Calculated properties

1. V₂WO₈ (Cmm2, No. 35), -0.5% equibiaxial strain in (001): LAK calculated minimum vertical band gap 1.953 eV
2. K2SnH5F (I4mm): HSE06 calculated minimum vertical band gap 2.994 eV, median optical transition energy 8.493 eV
3. alpha-Bi₂O₃, +2% [100] uniaxial strain: GW (G0W0@HSE06) calculated minimum vertical band gap 3.705 eV; vs experimental value: unstrained Bi2O3 (β, tetragonal, P-421c): band gap = 2.58 eV
4. BaAg₂GeS₃Se (P2₁, No. 4): HSE06 calculated minimum vertical band gap 1.588 eV
5. SiBi₄Se₇ (P3̄m1, No. 164), -1.5% equibiaxial strain in (0001): HSE06 calculated minimum vertical band gap 0.832 eV
6. BiS₂ (C2/m, No. 12), ε = +1.6% along [001], all other strain components zero: HSE06+D3(BJ) calculated minimum vertical band gap 1.982 eV
7. ScPb2TaO6 (P4/mbm), -1% uniaxial strain along [100]: TM calculated minimum vertical band gap 1.832 eV
8. SO2 (Aea2), at 2 GPa: evGW@r2SCAN calculated minimum vertical band gap 8.076 eV
9. Pb₅ZnSe₃Te₃ (P3m1, No. 156): HSE06 calculated minimum vertical band gap 1.131 eV
10. ordered Cd₀.₆₂₅Hg₀.₃₇₅S (P3m1, No. 156), +1.6% equibiaxial strain in (112̄0): HSE06 calculated minimum vertical band gap 1.133 eV
11. Sr₄SO₃ (P4̄3m, No. 215): MS-B86bl calculated minimum vertical band gap 2.792 eV
12. Cs₄CuAgAs₂ (C2/m, No. 12): HSE06 calculated minimum vertical band gap 1.732 eV
13. Ba2SnSe2S2 (P21/m): HSE06 calculated minimum vertical band gap 2.808 eV
14. ordered KLiSe₀.₅Te₀.₅ (P4mm, No. 99): vdW-DF3-opt1 calculated minimum vertical band gap 2.462 eV
15. Cd₂GeTe₄ (I4̄2m, No. 121): DD-r2SCANH calculated minimum vertical band gap 1.974 eV
16. C₁₀H₁₀AuN₂S₈ (P1̄, No. 2): HSE06+D3(BJ) calculated minimum vertical band gap 0.418 eV
17. vacancy-ordered double perovskite Rb₂TeBr₆ (Fm3̄m, No. 225): r2SCAN0 calculated minimum vertical band gap 3.739 eV
18. C₁₄H₁₄N₄O₆ (P1̄, No. 2), external pressure of 1.5 GPa: evGW@r2SCAN calculated minimum vertical band gap 5.351 eV
19. ordered Ga₀.₈₇₅Al₀.₁₂₅Se₀.₆₂₅S₀.₃₇₅ (P3m1, No. 156), external pressure of 1 GPa: HSE06+D3 calculated minimum vertical band gap 2.238 eV
20. PS₃F (Pc, No. 7), +2.4% equibiaxial strain in (100): HSE06+D3 calculated minimum vertical band gap 3.462 eV, direction-averaged hole mass mh (harmonic mean) 1.417 m₀
21. velikite (Cu₂HgSnS₄), -3% biaxial strain parallel to (001), zero out-of-plane strain: HSE06 calculated minimum vertical band gap 0.925 eV; vs experimental value: unstrained Cu2HgSnS4 (I-42m): band gap = 0.9 eV (powder, diffuse reflectance)
22. K2LiAg3V2O8 (P-4): evGW0@PBEsol calculated minimum vertical band gap 3.504 eV
23. HgN₆ (P2₁/c, No. 14), +0.75% equibiaxial strain in (100): rev-vdW-DF2 calculated minimum vertical band gap 2.438 eV
24. C₁₂H₂₄N₂S₂ (P1̄, No. 2): GW (G0W0@r2SCAN) calculated minimum vertical band gap 4.673 eV